First-principles data

(010) monoclinic Cu2InSeS2 surface (Cc, No. 9), film 5.8 angstroms in thickness; PBEsol; near-Fermi-level density of states (DOS, window half-width ≈ 0.2 eV) 0.817 states/eV per atom
LiCrSe2, thin film exposing the (11-20) face, slab thickness ca. 7 Å, Miller indices {110} in the underlying cubic lattice, Cu substitution at the outermost Li positions; WC; net spin moment 0.75 μ_B/atom
orthorhombic Nb2Tl5S4Cl9 (Immm, No. 71), cadmium at the thallium position (6-fold site), sublattice concentration 1/10; r²SCAN (remark: doubtful); net spin magnetisation per cell 0.335 μB; largest on-site spin moment 0.023 μB
PbSn2S2Se (Cmc21), (110) surface, 17.0 Å film; PBEsol (remark: doubtful: the cells may differ in a second way, such as a distortion that only some of them made, so their differences needn't come from the stated change); ionization potential 4.52 eV
monoclinic Au5Cu7 (C2/m, No. 12), neutral gold monovacancy (next to 2 Au and 10 Cu), 36 atoms per supercell; BEEF-vdW; near-Fermi-level density of states (DOS, window half-width ≈ 0.4 eV) 0.297 states/eV per atom
rhombohedral Ga3Al4N7 (R-3m, No. 166), zinc at the aluminum position (site 2 of 2), Zn doping level: 25%; LDA (remark: doubtful: the moment doesn't fit the electron count, so bands are partly filled on this k-mesh); net spin magnetisation per cell 0.517 μB; largest on-site spin moment 0.207 μB
cubic Na3NbSe4 (I-43m, No. 217), neutral niobium-on-sodium antisite defect, 32 atoms per supercell; DD-r2SCANH (remark: doubtful); calculated largest spacing between adjacent energy levels near the Fermi level 0.669 eV
(11-20) rhombohedral V2CGe surface (R3m, No. 160), film 7.4 angstroms in thickness; HSE06; near-Fermi-level density of states (DOS, window half-width ≈ 0.2 eV) 0.273 states/eV per atom; spin polarisation near the Fermi level -5.80 %; largest on-site spin moment 1.425 μB
(11-20) rhombohedral V6Mo surface (R-3, No. 148), film 5.6 angstroms in thickness; r²SCAN; surface energy γ 3.16 J/m^2
hexagonal NbAu2 (P6/mmm, No. 191), cadmium at the niobium position, sublattice concentration 1/9; r²SCAN (remark: doubtful); ΔE_sub 0.87 eV
(11-20) trigonal SrCaAu2Zn2 surface (P-3m1, No. 164), film 11.3 angstroms in thickness; PBEsol; surface energy γ 0.88 J/m^2
NiO (R-3m); DSH; calculated largest spacing between adjacent energy levels near the Fermi level 4.475 eV; calculated E_gap (HOMO-LUMO) 4.475 eV; largest on-site spin moment 1.789 μB; vs measured: band gap 4.0 eV (powder, O K-edge x-ray emission and absorption), ordered moment 2 μB (rhombohedral, for Ni, neutron diffraction)
weberite-type Na2Te2O7, magnesium at the sodium position (site 1 of 2), sublattice concentration 1/8; HSE06; calculated largest spacing between adjacent energy levels near the Fermi level 2.187 eV; calculated E_gap (HOMO-LUMO) 0.000 eV
(100) tetragonal BaMg2AuAg surface (I4mm, No. 107), film 4.5 angstroms in thickness; r2SCAN+SOC; workfunction 2.83 eV
orthorhombic HfTi2Ru2NiGa2Al (Amm2, No. 38); r²SCAN; formation energy from the elements -0.63 eV/atom
monoclinic La8Bi2AsP3Te2 (C2/m, No. 12); r²SCAN; formation energy from the elements -1.74 eV/atom
BaMg2Sb2 (C2/c), neutral O interstitial, 40-atom cell, from the pure elements; revTPSS (remark: doubtful: it includes the strain energy of another functional's geometry); formation energy -2.60 eV
MgSc3Ni2 (P4/mmm), Ca substituting for Mg, 25% Ca; r2SCAN+rVV10; near-Fermi-level density of states (DOS, window half-width ≈ 0.4 eV) 0.741 states/eV per atom
InSn (P-6m2), (11-20) surface, 14.6 Å film; rVV10; near-Fermi-level density of states (DOS, window half-width ≈ 0.2 eV) 0.540 states/eV per atom
In2AlBSb4 (Cm), (010) surface, 4.3 Å film; r²SCAN; average nearest-neighbor distance 2.468 Å; distance between the top and bottom atomic planes of the slab 3.541 Å; minimum distance between any two atoms 2.190 Å
tetragonal CeNi9Si2 (I4_1/amd, No. 141), neutral nickel-on-silicon antisite defect, 24-atom cell, μi = μi(pure element); r2SCAN+rVV10 (remark: doubtful: it includes the strain energy of another functional's geometry); formation energy 2.47 eV
Nb2CSe2, N substituting for C in a sheet, 1 in 9; PBEsol; ΔE_sub -1.06 eV
PdGaO2 (R-3m), (10-10) surface, 8.4 Å film; PBEsol; workfunction 5.59 eV
cubic double perovskite Sr2AlNbO6, selenium at the aluminum position, sublattice concentration 1/4; LDA (remark: doubtful); net spin magnetisation per cell 0.002 μB; largest on-site spin moment 0.001 μB